Crystal & Symmetry & Theory & Remark & Result & experiment \\
\hline
Ni3Si & Fm-3m & r2SCAN meta-GGA & - & volume 10.5 Å³/atom & - \\
Ni$_{2}$In & Cmcm & PET-MAD-S 1.6 (machine-learned potential) & - & volume 13.5 Å³/atom & Ni2In (P63/mmc): volume 13.56 Å³/atom (diffraction) \\
MgBeZn$_{2}$Te$_{4}$ & P3m1 & DFT (PBEsol) & - & lattice constant a 4.249 Å; lattice constant c 14.19 Å; density 5.047 g/cm³; mean distance to the nearest neighbour 2.578 Å & - \\
Fe3Pd4Si & I4/mmm & DFT (PBEsol) & not the ground state; doubtful & density of states within about 0.4 eV of the Fermi level 1.107 states/eV per atom & - \\